Computed values

At the optB86b-vdW level, ZrV2 in I41/amd (under +2.4% of biaxial strain in the (001) plane) shows a DOS within ~0.4 eV of E_F of 1.789 states/eV per atom.

At the DFT-PBE level, Sb(Si) (site 4 of 5) in Ge7Si5 in P3m1, #156 (1 of 15 replaced) shows a substitution energy of 0.77 eV.

At the optB88-vdW level, As(S) (next to 2 Sn and 1 Ta) in TaSnS2Se2 in Pm, #6 (1 of 8 replaced) shows a DOS within ~0.4 eV of E_F of 0.296 states/eV per atom.

According to DFT-PBEsol, neutral Li(i) in cadmium oxide in F-43m, #216 (32-atom supercell, O-rich conditions) (remark: doubtful) has a ΔE_f of -2.08 eV.

At the optB86b-vdW level, FeCo2NiB2 in Fmm2, #42 shows a net magnetic moment μ of 0.63 μB/atom.

According to DFT-r2SCAN, a nanosheet of ordered BiSbTe2.5Se0.5 (remark: doubtful: it includes the strain energy of another functional's geometry) has a mixing energy relative to isostructural BiSbTe3 and BiSbSe3 sheets of 13.97 meV atom⁻¹.

According to DFT-r2SCAN, the (010) surface of ordered W0.75Mo0.25Si2 in Cmmm, #65 (11.7 Å slab) has a mean nearest-neighbor separation of 2.544 Å, a height difference between the highest and lowest nuclei in the film of 10.22 Å and a smallest interatomic separation of 2.493 Å.

According to DFT-r2SCAN, neutral Li(i) in Ga5AlAs6 in Pm, #6 (24-atom supercell) has a calculated maximum gap around the Fermi energy of 1.145 eV and a calculated E_LUMO − E_HOMO of 0.000 eV.

When Fe (phase not stated) is measured, the mean surface energy is 2 J/m² (high temperature, creep of wires). At the DFT-PBEsol level, the (111) surface of Fe in Fm-3m (5.9 Å film) (remark: doubtful: the reference from which the result counts may be unsound) shows a surface energy per unit area of 3.06 J/m².

At the DFT-PBE level, neutral Li(i) in rock-salt lead selenide in Fm-3m, #225 (32-atom host supercell, chemical potentials taken from the elemental phases) (remark: doubtful: it includes the strain energy of another functional's geometry) shows a ΔE_f of -0.24 eV.

According to DFT (LDA), a nanosheet of GeSb2Se4 in R3m, #160 (N = 2 layers) has a cleavage energy E_cl of 0.37 J/m².

Experiment gives Y2C (R-3m) a work function of 2.9 eV (polycrystal, photoelectron spectroscopy). According to DFT (LDA), the (11-20) surface of diyttrium carbide electride in R-3m, #166 (8.9 Å slab) has a work function Φ of 2.94 eV.

At the SevenNet-0 (machine-learned potential) level, ordered Hf0.5Zr1.5NbZn3 in Cmm2, #35 shows a bulk modulus B of 75 GPa.

At the B3LYP level, BaSrSnPbO6 in F-43m, #216 shows a calculated band-gap energy of 1.48 eV.

According to PET-MAD-S 1.6 (machine-learned potential), BeSnAs2 in R3m has a lowest Γ-point phonon frequency excluding acoustic modes (imaginary reported as negative) of 61.11 cm^-1.

According to DFT-PBE, TiGeSi2N4O2 in P1, #1 has a volume per atom of 13.6 A^3/atom.